Q: What does SevenNet-0 (machine-learned potential) give for BaCa2Zn11 (#71)?
A: The θ_D^el is 150.9 K.

Task: estimate the PBEsol result for orthorhombic RuB2.
Answer: θ_D^el 766.2 K
Experiment gives it a Debye temperature of 720 K (orthorhombic layered, puckered boron honeycomb, calorimetric, low-temperature heat capacity).

Q: What does PBEsol give for Ga3Al2PSb4 (#160)?
A: The θ_D^el is 280.1 K.

Q: What does PBEsol give for Ti2ZnAl3 (#65)?
A: The θ_D^el is 574.4 K.

Task: estimate the PET-OMat-S (machine-learned potential) result for La4Zr3ScBi2Sb2 (#5).
Answer: θ_D^el 213.3 K

Task: estimate the PET-MAD-S 1.6 (machine-learned potential) result for Al4NPAs2 (#121).
Answer: θ_D^el 506.2 K

Q: What does EAM (force field) give for Pt12CoNi2 (I4/m)?
A: The θ_D^el is 270.2 K.

Q: What does MACE-MPA-0 (machine-learned potential) give for TiTaNi2AlSi3 (#25)?
A: The θ_D^el is 438.1 K.

Task: estimate the PBEsol result for Ti3GaC (#12).
Answer: θ_D^el 577.1 K

Task: estimate the r2SCAN result for V2OF4 (C2/c).
Answer: θ_D^el 492.7 K

Task: estimate the HISS result for BaAl2Ga2O7 (#176).
Answer: θ_D^el 591.9 K

Q: What does PBEsol give for Y2SnS (I41/amd)?
A: The θ_D^el is 302.8 K.

Task: estimate the r2SCAN result for C16N8H48Br3Cl (P1).
Answer: θ_D^el 304.6 K

Q: What does PBEsol give for BaCoSi2 (#59)?
A: The θ_D^el is 304.2 K.

Q: What does r2SCAN give for Tl2HfCl4I2 (#12)?
A: The θ_D^el is 99.41 K.

Task: estimate the PBEsol result for Zr4C3O (#65).
Answer: θ_D^el 690.4 K

Q: What does r2SCAN give for PdNiSi2 (P21/m)?
A: The θ_D^el is 471.2 K.

Task: estimate the PBEsol result for TaMoN2 (#3).
Answer: θ_D^el 618.8 K

Task: estimate the PET-MAD-S 1.6 (machine-learned potential) result for Cu4P4As3N5 (P1).
Answer: θ_D^el 435.4 K

Q: What does PET-MAD-S 1.6 (machine-learned potential) give for ordered In0.6Ga0.4P (#44)?
A: The θ_D^el is 334.7 K.

Task: estimate the PBEsol result for Au6Cu5 (#71).
Answer: θ_D^el 219.7 K

Q: What does PET-OMat-S (machine-learned potential) give for Ta5Mn (#65)?
A: The θ_D^el is 232.6 K.

Task: estimate the r2SCAN result for CdSnAsSb (#8).
Answer: θ_D^el 196.3 K

Q: What does PBEsol give for Sc2NbZn (#123)?
A: The θ_D^el is 353.6 K.